Calculated properties

When YPtP (P-6m2) is calculated with TM, the volume is 18.6 Å³ per atom. When NbSe2 (P63/mmc) (-1% biaxial strain in the (0001) plane) is calculated with r²SCAN+D3(BJ), the volume is 21.3 Å³ per atom. Experimentally, unstrained NbSe2 (P-6m2) has a volume of 22.24 Å³/atom (diffraction).